Simulation summary

Nb₂NO (space group R-3m, rhombohedral) by DFT-PBE → calculated bandgap energy 0.00 eV
cadmium fluoride (space group P4₂/mnm, tetragonal) by PBE+D4 → calculated bandgap energy 2.87 eV [measured: CdF2 (cubic fluorite, Fm-3m): band gap 8.0 eV]
Ge₂As₂Te₅ (space group P-3m1, trigonal), P-3m1 order with 0% unlike pairs by vdW-DF → calculated bandgap energy 0.00 eV
Ag2GeS3 (space group Cc) by DFT-HSE06 → calculated bandgap energy 1.41 eV [measured: Ag2GeS3 (Cmc21): band gap 2.04 eV (powder, UV-vis diffuse reflectance)]
ScInN₂ (space group P4/mmm, tetragonal) by HSEsol → calculated bandgap energy 1.34 eV
Hf₂ZrTiO₈ (space group C222, orthorhombic), +1.6% uniaxial strain along [001] by DFT-HSE06 → calculated bandgap energy 4.51 eV
iron selenide (space group F-43m, cubic) by MS2 (remark: not the ground state) → calculated bandgap energy 0.00 eV
stannite-type CZTSe, -1.2% biaxial strain in the (001) plane by DFT-PBE → calculated bandgap energy 0.00 eV [measured: unstrained Cu2ZnSnSe4 (kesterite): band gap 1.0 eV (direct)]
matlockite-type CaFCl, +2.4% biaxial strain in the (100) plane by PBE0@PBE → calculated bandgap energy 8.08 eV
MoV₃O₈ (space group C2/m, monoclinic), +1.5% biaxial strain in the (001) plane, other dimensions held by DFT-HSE06 → calculated bandgap energy 0.00 eV
Al₂AsSb (space group P-4m2, tetragonal) by GW (G₀W₀@PBE) → calculated bandgap energy 1.37 eV
CaSnZr₂O₆ (space group P4/mmm, tetragonal) by DFT-PBE → calculated bandgap energy 2.61 eV
Y2ScInN4 (space group I4/mmm) by DFT-PBE → calculated bandgap energy 0.49 eV
Mn3PtN (space group P-4m2) by rSCAN → calculated bandgap energy 0.00 eV
Cd₃ZnS₂Se₂ (space group Cmm2, orthorhombic) by HSE06@PBE → calculated bandgap energy 1.82 eV
Ag₂BiGaO₄ (space group P-3m1, trigonal) by HSE06@PBE → calculated bandgap energy 1.45 eV
NiAl₇ (space group I4/mmm, tetragonal), +3.6% biaxial strain in the (001) plane by DFT-PBEsol → calculated bandgap energy 0.00 eV
titanium orthosilicate (space group P2, monoclinic), -1.5% biaxial strain in the (001) plane, other dimensions held by DFT-HSE06 → calculated bandgap energy 5.82 eV
Cu₂InGaO₄ (space group P-3m1, trigonal), +2% biaxial strain in the (10-10) plane by DFT-HSE06 → calculated bandgap energy 1.51 eV
TlGaTe2 (space group I4/mcm), -4.5% uniaxial strain along [001] by HSE06@PBE → calculated bandgap energy 0.53 eV [measured: unstrained TlGaTe2 (I4/mcm): band gap 0.84 eV (thermal gap from electrical transport)]
ferroelectric lithium niobate (space group R3c, rhombohedral), +2.4% biaxial strain in the (11-20) plane by GW (G₀W₀@PBE) → calculated bandgap energy 4.99 eV [measured: unstrained LiNbO3 (R3c): optical gap 3.91 eV (UV absorption edge at an absorption coefficient of 20 cm-1)]
Ta₂WCN₂ (space group Pm, monoclinic) by AM05 → calculated bandgap energy 0.00 eV
AgY₂Ge₂ (space group P4/mbm, tetragonal), +2% biaxial strain in the (100) plane, other dimensions held by DFT-PBE → calculated bandgap energy 0.00 eV
PbSnSSe (space group R3m, rhombohedral), +1.6% biaxial strain in the (0001) plane, other dimensions held by DFT (LDA) → calculated bandgap energy 0.00 eV
BAlNP (space group R3m, rhombohedral), +1% biaxial strain in the (0001) plane by GW (G₀W₀@PBE) → calculated bandgap energy 1.79 eV
zinc metagermanate (space group R3m, rhombohedral) by r2SCAN+D3(BJ) → calculated bandgap energy 0.00 eV
Sn₃SiGe₄ (space group P-43m, cubic) by DFT-r2SCAN → calculated bandgap energy 0.00 eV
Ti2CN (space group C2/m), R-3m order by DFT-PBE → calculated bandgap energy 0.00 eV
cesium selenide (space group P6₃/mmc, hexagonal), at 0.5 GPa by GW (G₀W₀@PBEsol) → calculated bandgap energy 3.29 eV
SnSi₃C₂Ge₂ (space group Pmm2, orthorhombic) by GFN1-xTB (tight binding) → calculated bandgap energy 0.00 eV
ZrSSe, 2D slab by GLLB-SC → calculated bandgap energy 1.77 eV
ScAg₂Mg (space group Fm-3m, cubic), -1.2% biaxial strain in the (110) plane by DFT-PBEsol → calculated bandgap energy 0.00 eV